rev-vdW-DF2 gives TiMo<sub>2</sub>TaTe<sub>8</sub> (Pmm2) a density of 7.625 g/cc, an average nearest-neighbor distance of 2.761 Å, a unit cell dimension a of 3.611 Å, a unit-cell edge length b of 13.90 Å, a lattice constant c of 6.254 Å and a mean Ta-site bond distance (CN = 6) of 2.786 Å.

rigid-ion Morse (force field) gives cubic SrTiO<sub>3</sub> (under biaxial strain of +1.6% in the (110) plane) a strain energy E<sub>s</sub> of 6.583 meV atom⁻¹ and an average of the two in-plane principal stresses (tension taken as positive) of 5.327 GPa.

SevenNet-l3i5 (machine-learned potential) gives ordered Sn<sub>0.5</sub>Ge<sub>0.5</sub>Se<sub>0.5</sub>Te<sub>0.5</sub> (Amm2) (under biaxial strain of -2.25% in the (001) plane) a strain energy E<sub>s</sub> of 10.84 meV atom⁻¹ and an average of the two in-plane principal stresses (tension taken as positive) of -2.774 GPa.

PBEsol gives Li<sub>2</sub>PbZrSe<sub>4</sub> (Pmm2) (using the Li<sub>2</sub>PbTiSe<sub>4</sub> cell parameters) an average nearest-neighbor distance of 2.649 Å and a mean Zr-site bond distance (CN = 6) of 2.658 Å.

PBE gives CaLa<sub>2</sub>Zr (P-3m1) an atomic volume of 34 Å^3/atom.

mBJ predicts that GaLuO3 (R3c) (remark: doubtful) has a directional harmonic mean hole mass ⟨1/m<sub>h</sub>*⟩⁻¹ of 7.135 mₑ.

PBEsol gives a sheet of AlIn<sub>4</sub>GaTe<sub>3</sub>Se<sub>3</sub> (isotropic in-plane strain of -1.5%) a calculated minimum vertical band gap of 1.874 eV.

PBE gives Pd2Ge (P63/mmc) (at 15 GPa) a calculated band gap E<sub>g</sub> of 0.0 eV.

PBEsol gives ordered Ba<sub>0.5</sub>Sr<sub>0.5</sub>RuO<sub>3</sub> (Fm-3m) (under biaxial strain of -1.5% in the (111) plane) an atomic volume of 12 Å^3/atom.

PET-MAD-S 1.6+D3(BJ) (machine-learned potential) gives ordered WSe<sub>1.5</sub>Te<sub>0.5</sub> (P-6m2) (P3m1 ordered phase, 15% dissimilar pairs) a heat of formation of -0.5 eV atom⁻¹.

LDA predicts that RuAl<sub>2</sub>B<sub>6</sub> (R-3m) has a N(E) within ~0.2 eV of E<sub>F</sub> of 0.443 states/eV per atom.

PET-MAD-S 1.6 (machine-learned potential) gives SnSi7 (Pm) (-1% biaxial strain in the (001) plane) an atomic volume of 21 Å^3/atom.

PET-OMAD-S (machine-learned potential) predicts that Mo<sub>6</sub>GaAs (Pm-3) has an atomic volume of 15 Å^3/atom.

LDA predicts that NaYAsBr (R3m) (under biaxial strain of +1% in the (0001) plane) has a strain energy E<sub>s</sub> of 1.335 meV atom⁻¹ and an average of the two in-plane principal stresses (tension taken as positive) of 0.836 GPa.

PBE0 predicts that ordered CdSe<sub>0.8</sub>Te<sub>0.2</sub> (I-4m2) has a calculated band gap E<sub>g</sub> of 2.0 eV. When CdSe0.8Te0.2 (alloy, P63mc) is measured, the band gap is 1.56 eV (film, optical absorption).

PET-OMat-S (machine-learned potential) gives GdGa (Cmcm) (+0.5% biaxial strain in the (001) plane) a strain energy E<sub>s</sub> of 0.371 meV atom⁻¹ and an average of the two in-plane principal stresses (tension taken as positive) of 0.484 GPa.